DFT results

CaGe₂Rh₃ (space group P6/mmm, hexagonal) by HSE06 => stiffness matrix element C44 89.38 GPa, Poisson's ratio ν_H in the Hill approximation 0.271, longitudinal sound speed in the polycrystalline material 5.716 km/s, transverse wave speed c_T in a polycrystalline solid 3.203 km/s, Debye temperature (elastic) 412.9 K
Al₂As₃Bi₃Ga₄ (space group P3m1, trigonal) by PET-OMAD-S (machine-learned potential) => stiffness matrix element C44 21.78 GPa, Poisson's ratio ν_H in the Hill approximation 0.298, longitudinal sound speed in the polycrystalline material 3.637 km/s, transverse wave speed c_T in a polycrystalline solid 1.951 km/s, Debye temperature (elastic) 216.1 K
CoGe₂MnY (space group I-4m2, tetragonal) by PET-OMat-S (machine-learned potential) => stiffness matrix element C44 58.66 GPa, Poisson's ratio ν_H in the Hill approximation 0.294, longitudinal sound speed in the polycrystalline material 5.090 km/s, transverse wave speed c_T in a polycrystalline solid 2.751 km/s, Debye temperature (elastic) 358.4 K
Ni₆PdW (space group P4/mmm, tetragonal) by EAM (force field) => stiffness matrix element C44 109.4 GPa, Poisson's ratio ν_H in the Hill approximation 0.386, longitudinal sound speed in the polycrystalline material 4.625 km/s, transverse wave speed c_T in a polycrystalline solid 1.996 km/s, Debye temperature (elastic) 294.4 K
AgAl₆Cu₃ (space group P3m1, trigonal) by SevenNet-0 (machine-learned potential) => stiffness matrix element C44 17.90 GPa, Poisson's ratio ν_H in the Hill approximation 0.444, longitudinal sound speed in the polycrystalline material 4.838 km/s, transverse wave speed c_T in a polycrystalline solid 1.530 km/s, Debye temperature (elastic) 206.9 K
BaMnFeP2O8 (space group R3) by CHGNet 0.3.0 (machine-learned potential) (remark: not the ground state) => stiffness matrix element C44 18.60 GPa, Poisson's ratio ν_H in the Hill approximation 0.304, longitudinal sound speed in the polycrystalline material 4.101 km/s, transverse wave speed c_T in a polycrystalline solid 2.178 km/s, Debye temperature (elastic) 307.1 K
AgAsCa (space group P6₃mc, hexagonal) by PBEsol => stiffness matrix element C44 36.79 GPa, Poisson's ratio ν_H in the Hill approximation 0.264, longitudinal sound speed in the polycrystalline material 4.219 km/s, transverse wave speed c_T in a polycrystalline solid 2.389 km/s, Debye temperature (elastic) 285.5 K; vs measured: AgAsCa (P-62m): Debye temperature 278 K (single crystal, calorimetric, low-temperature Cp/T fit with T^3 and T^5 terms)
AgCuHgPbS₄ (space group I-4, tetragonal) by PET-OMAD-S (machine-learned potential) => stiffness matrix element C44 24.07 GPa, Poisson's ratio ν_H in the Hill approximation 0.379, longitudinal sound speed in the polycrystalline material 3.579 km/s, transverse wave speed c_T in a polycrystalline solid 1.581 km/s, Debye temperature (elastic) 186.6 K
Na₂Nb₂OSe₃ (space group P3m1, trigonal) by MACE-MPA-0 (machine-learned potential) => stiffness matrix element C44 18.01 GPa, Poisson's ratio ν_H in the Hill approximation 0.300
AlBaO₄Y (space group I4mm, tetragonal) by SevenNet-l3i5 (machine-learned potential) => stiffness matrix element C44 71.17 GPa, Poisson's ratio ν_H in the Hill approximation 0.252, longitudinal sound speed in the polycrystalline material 6.021 km/s, transverse wave speed c_T in a polycrystalline solid 3.466 km/s, Debye temperature (elastic) 480.3 K
Zr3NbSb2As2 (space group P-6m2) by SevenNet-0 (machine-learned potential) => stiffness matrix element C44 55.75 GPa, Poisson's ratio ν_H in the Hill approximation 0.395, longitudinal sound speed in the polycrystalline material 4.156 km/s, transverse wave speed c_T in a polycrystalline solid 1.734 km/s, Debye temperature (elastic) 208.9 K
CaIn (space group Pm-3m, cubic) by r2SCAN => stiffness matrix element C44 39.23 GPa, Poisson's ratio ν_H in the Hill approximation 0.263
Co₃Ta (space group I4/mmm, tetragonal), lattice parameters set to TaIr₃ values by MACE-MPA-0 (machine-learned potential) => stiffness matrix element C44 60.34 GPa, Poisson's ratio ν_H in the Hill approximation 0.248, longitudinal sound speed in the polycrystalline material 3.699 km/s, transverse wave speed c_T in a polycrystalline solid 2.140 km/s, Debye temperature (elastic) 285.9 K
CoFeMnNi (space group I-4m2, tetragonal) by SevenNet-l3i5 (machine-learned potential) => stiffness matrix element C44 139.7 GPa, Poisson's ratio ν_H in the Hill approximation 0.329, longitudinal sound speed in the polycrystalline material 6.018 km/s, transverse wave speed c_T in a polycrystalline solid 3.041 km/s, Debye temperature (elastic) 453.5 K; vs measured: CoFeMnNi (Fm-3m): Poisson's ratio 0.22 (polycrystal)
CoPtCu3Al3 (space group P4mm), on the lattice of CoPtNi3Al3 by MACE-MPA-0 (machine-learned potential) => stiffness matrix element C44 125.3 GPa, Poisson's ratio ν_H in the Hill approximation 0.354, longitudinal sound speed in the polycrystalline material 5.789 km/s, transverse wave speed c_T in a polycrystalline solid 2.750 km/s, Debye temperature (elastic) 399.9 K
AlAsInP (space group P3m1, trigonal), lattice parameters set to InAlPSb values by PET-OMat-S (machine-learned potential) => stiffness matrix element C44 26.92 GPa, Poisson's ratio ν_H in the Hill approximation 0.163, longitudinal sound speed in the polycrystalline material 4.520 km/s, transverse wave speed c_T in a polycrystalline solid 2.869 km/s, Debye temperature (elastic) 309.6 K
Co₅Ir₂Pt₃ (space group P3m1, trigonal) by PET-OMat-S (machine-learned potential) => stiffness matrix element C44 46.10 GPa, Poisson's ratio ν_H in the Hill approximation 0.344, longitudinal sound speed in the polycrystalline material 4.628 km/s, transverse wave speed c_T in a polycrystalline solid 2.256 km/s, Debye temperature (elastic) 318.1 K
BaCoS2O8 (space group R-3) by MACE-MPA-0 (machine-learned potential) => stiffness matrix element C44 25.45 GPa, Poisson's ratio ν_H in the Hill approximation 0.266, longitudinal sound speed in the polycrystalline material 4.460 km/s, transverse wave speed c_T in a polycrystalline solid 2.518 km/s, Debye temperature (elastic) 350.7 K
AgEuGa₃ (space group I4mm, tetragonal) by PET-OMat-S (machine-learned potential) (remark: not the ground state) => stiffness matrix element C44 25.25 GPa, Poisson's ratio ν_H in the Hill approximation 0.336, longitudinal sound speed in the polycrystalline material 3.302 km/s, transverse wave speed c_T in a polycrystalline solid 1.643 km/s, Debye temperature (elastic) 198.1 K
BaCaPt (space group P4/nmm, tetragonal) by PBEsol => stiffness matrix element C44 11.51 GPa, Poisson's ratio ν_H in the Hill approximation 0.339, longitudinal sound speed in the polycrystalline material 2.856 km/s, transverse wave speed c_T in a polycrystalline solid 1.409 km/s, Debye temperature (elastic) 151.8 K
Ni3Sb (space group P63/mmc) by MACE-MPA-0 (machine-learned potential) => stiffness matrix element C44 46.08 GPa, Poisson's ratio ν_H in the Hill approximation 0.342, longitudinal sound speed in the polycrystalline material 4.914 km/s, transverse wave speed c_T in a polycrystalline solid 2.409 km/s, Debye temperature (elastic) 343.1 K
Cu₂MgNZn (space group P4/mmm, tetragonal) by MACE-MPA-0 (machine-learned potential) (remark: doubtful: it relaxed to a cell whose proportions differ from the given one's by over 8%) => stiffness matrix element C44 9.06 GPa, maximum phonon frequency at Γ (simulation cell) 481.6 1/cm, Poisson's ratio ν_H in the Hill approximation 0.395, longitudinal sound speed in the polycrystalline material 4.495 km/s, transverse wave speed c_T in a polycrystalline solid 1.871 km/s, Debye temperature (elastic) 265.5 K
4H-silicon (space group P6₃/mmc, hexagonal) by Tersoff (force field) => stiffness matrix element C44 45.39 GPa, Poisson's ratio ν_H in the Hill approximation 0.275, hardness (Vickers, empirical estimate) 7.832 GPa, longitudinal sound speed in the polycrystalline material 8.469 km/s, transverse wave speed c_T in a polycrystalline solid 4.720 km/s, Debye temperature (elastic) 576.1 K; vs measured: Si (Fd-3m): microindentation hardness 1150 kgf/mm², longitudinal speed of sound 9.1 km/s, transverse speed of sound 5.41 km/s; Si (cubic, Fd-3m): Poisson's ratio 0.28; Si (diamond, Fd-3m): Debye temperature 625 K (mean value)
As₂O₆Ra (space group P-31m, trigonal) by PET-MAD-S 1.6 (machine-learned potential) => stiffness matrix element C44 46.61 GPa, Poisson's ratio ν_H in the Hill approximation 0.280, longitudinal sound speed in the polycrystalline material 5.374 km/s, transverse wave speed c_T in a polycrystalline solid 2.971 km/s, Debye temperature (elastic) 408.8 K
In₂Ta₃Zr₃ (space group I4mm, tetragonal) by MACE-MPA-0 (machine-learned potential) => stiffness matrix element C44 69.66 GPa, Poisson's ratio ν_H in the Hill approximation 0.328, longitudinal sound speed in the polycrystalline material 3.966 km/s, transverse wave speed c_T in a polycrystalline solid 2.005 km/s, Debye temperature (elastic) 243.6 K
Co₂LaZn₂ (space group I4/mmm, tetragonal), lattice parameters set to LaPt₂Zn₂ values by MACE-MPA-0 (machine-learned potential) => stiffness matrix element C44 24.23 GPa, Poisson's ratio ν_H in the Hill approximation 0.248, longitudinal sound speed in the polycrystalline material 3.026 km/s, transverse wave speed c_T in a polycrystalline solid 1.752 km/s, Debye temperature (elastic) 214.0 K
Mg2Cu3SbO6 (space group R-3c) by MACE-MPA-0+D3(BJ) (machine-learned potential) => stiffness matrix element C44 20.40 GPa, Poisson's ratio ν_H in the Hill approximation 0.321, longitudinal sound speed in the polycrystalline material 5.566 km/s, transverse wave speed c_T in a polycrystalline solid 2.856 km/s, Debye temperature (elastic) 416.0 K
MnNiPt₆ (space group P4/mmm, tetragonal) by PBEsol => stiffness matrix element C44 124.3 GPa, Poisson's ratio ν_H in the Hill approximation 0.324, longitudinal sound speed in the polycrystalline material 4.583 km/s, transverse wave speed c_T in a polycrystalline solid 2.338 km/s, Debye temperature (elastic) 321.8 K
Re₃Si (space group Fm-3m, cubic) by r2SCAN => stiffness matrix element C44 69.69 GPa, Poisson's ratio ν_H in the Hill approximation 0.411, longitudinal sound speed in the polycrystalline material 4.936 km/s, transverse wave speed c_T in a polycrystalline solid 1.922 km/s, Debye temperature (elastic) 269.0 K
Al₂Ga₂Sc (space group I4/mmm, tetragonal) by SevenNet-l3i5 (machine-learned potential) => stiffness matrix element C44 1.28 GPa, Poisson's ratio ν_H in the Hill approximation 0.457
L12 Sn₃U by PBEsol (remark: not the ground state) => stiffness matrix element C44 57.39 GPa, Poisson's ratio ν_H in the Hill approximation 0.287, longitudinal sound speed in the polycrystalline material 3.608 km/s, transverse wave speed c_T in a polycrystalline solid 1.972 km/s, Debye temperature (elastic) 228.8 K; vs measured: Debye temperature 195 K (Cu3Au type, calorimetric)
Ga6P2AsSb3 (space group P3m1), on the lattice of Al6P2AsSb3 by SevenNet-l3i5 (machine-learned potential) => stiffness matrix element C44 21.46 GPa, Poisson's ratio ν_H in the Hill approximation 0.284, longitudinal sound speed in the polycrystalline material 4.016 km/s, transverse wave speed c_T in a polycrystalline solid 2.205 km/s, Debye temperature (elastic) 248.1 K